Simulation summary

## Li1 Mn2 O4 (Imma, orthorhombic)
r²SCAN+U results
calculated E_gap: 1.17 eV
experiment: Li1 Mn2 O4 (Fd-3m): band gap = 1.2 eV